Computed values

compound & space group & system & theory & average volume per atom [Å3/atom] & observed \\
\hline
PdTe2 & P-3m1 & +1.2% biaxial strain in the (0001) plane & RPBE & 26.3 & unstrained PdTe2 (P-3m1): volume 23.90 Å³/atom (113 K, diffraction) \\
ordered PbS$_{0.5}$Se$_{0.5}$ & No. 156 & - & PBEsol & 33.3 & - \\
Al2BN3 & P63mc & - & r2SCAN & 9.0 & - \\
Ga$_{2}$AgCuSe$_{4}$ & No. 82 & - & PBEsol & 23.1 & - \\
SnMgP$_{2}$ & No. 46 & - & PBE+D3 & 28.7 & - \\
Cu$_{2}$GeSiO$_{6}$ & No. 146 & - & PBEsol & 9.3 & - \\
ordered Cd$_{0.5}$Zn$_{0.5}$O & No. 26 & +2% uniaxial strain along [001] & PET-OMAD-S (machine-learned potential) & 13.9 & - \\
Pd$_{2}$RuMo$_{3}$Si$_{3}$ & No. 156 & - & PET-OMat-S (machine-learned potential) & 16.8 & - \\